Q: What does DFT (r2SCAN) give for cubic MgPdCuGe in F-43m?
A: The density of states N(E) averaged over approximately E_F ± 0.2 eV is 0.269 states/eV per atom and the average Fermi velocity is 9.560 10⁵ m/s.

Task: estimate the DFT (r2SCAN) result for tetragonal AgHg2InSe4 in I-42m.
Answer: calculated density 6.770 g cm⁻³, ⟨d_NN⟩ 2.634 Å, lattice parameter a 6.166 Å, cell parameter along the c axis 12.12 Å and average distance from Se to its 4 nearest neighbors 2.655 Å

Task: estimate the DFT-PBEsol result for Cs2Au2HfSe3S in P1 (remark: doubtful).
Answer: direction-averaged optical dielectric constant 6.415 and long-wavelength refractive index n_∞ averaged over polarisation directions 2.533

Experiment gives RbLaS2 (R-3m) a band gap of 3.84 eV (doped, band edge in photoluminescence excitation).
Q: What does hybrid DFT (HSE06) give for RbLaS2 in P-3m1?
A: The calculated electronic band gap is 3.61 eV.

Task: estimate the hybrid DFT (HSE06) result for tetragonal LaCoAl5 in P4/mmm (at 1.5 GPa).
Answer: softest optical mode frequency at q = 0 (negative if unstable) 142.0 1/cm

Task: estimate the DFT (r2SCAN) result for orthorhombic Ga3AlPAs3 in Pmm2 (+1.5% uniaxial strain along [010]).
Answer: longest As bond length in the first coordination shell 2.459 Å and average Poisson strain -0.340 %

Task: estimate the PET-OMat-S (machine-learned potential) result for orthorhombic Sr3Hf2TiPt6 in Cmmm.
Answer: isotropic shear modulus μ (Hill approximation) 33.29 GPa, modulus of elasticity (Hill average) 88.96 GPa, maximum zone-centre phonon frequency ω_max of the modelled cell 217.4 1/cm, enthalpy of mixing ΔH_mix from the P4/mmm end members SrHfPt2 and SrTiPt2 4.894 meV/atom, Poisson's ratio ν_H in the Hill approximation 0.336 and v_L (polycrystal) 3.359 km s⁻¹

Q: What does r²SCAN+rVV10 give for cubic Pt7Ni in Fm-3m?
A: The density of states N(E) averaged over approximately E_F ± 0.2 eV is 1.389 states/eV per atom, the spin polarization P close to the Fermi level is -31.14 % and the maximum local spin moment is 1.128 μB.